DFT results

According to MACE-MPA-0 (machine-learned potential), ZrO2 (P42/nmc) has a mean atomic volume of 11.8 Å^3/atom. Experimentally, it has a volume of 11.16 Å³/atom (diffraction).
At the PBEsol level, TaNb5C3N3 (Cm) shows a mean atomic volume of 10.8 Å^3/atom.